Computed values

PBEsol predicts that HfOS [P4/nmm] has a theoretical lowest direct bandgap of 0.904 eV.
rVV10 predicts that Ag₂TeBr₆ [R3̄, no. 148] (keeping the Ag₂TeCl₆ lattice) has a theoretical lowest direct bandgap of 1.597 eV.
HSE06 predicts that ordered Mg₀.₄Cd₀.₂Zn₀.₄S [R3m, no. 160] has a theoretical lowest direct bandgap of 3.051 eV.
r²SCAN+SOC gives Al2STe2 [Imm2] a theoretical lowest direct bandgap of 2.914 eV.
HSE06 gives ordered In₀.₂₅Ga₀.₇₅P [Pm, no. 6] (at a pressure of 1.5 GPa) a theoretical lowest direct bandgap of 1.895 eV.
In the lab, BN (hexagonal (layered), P63/mmc) shows a smallest direct gap of 6.42 eV (film, 300 K, photocurrent excitation spectroscopy). HSE06 predicts that BN [Fmm2] (-1% biaxial strain in the (010) plane) has a theoretical lowest direct bandgap of 6.029 eV.
evGW@r²SCAN gives orthorhombic Cd₂SnO₄ a theoretical lowest direct bandgap of 2.013 eV.
HSE06 predicts that BeCd₃S₃Se [P3m1, no. 156] (at a pressure of 1 GPa) has a theoretical lowest direct bandgap of 1.968 eV.
In experiments on Ga2AlN3 (alloy, P63mc), the band gap is 4.09 eV (film, photoluminescence peak). B3LYP gives Ga2AlN3 [I-4m2] (at 10 GPa) a theoretical lowest direct bandgap of 4.573 eV.
HLE17 gives K₃NbSeTe₃ [R3m, no. 160] a theoretical lowest direct bandgap of 1.309 eV.
B1WC predicts that KBr₃ [P1̄, no. 2] has a theoretical lowest direct bandgap of 2.643 eV.
HSE06 predicts that CaBi₂ZrO₆ [R3̄, no. 148] has a theoretical lowest direct bandgap of 3.874 eV.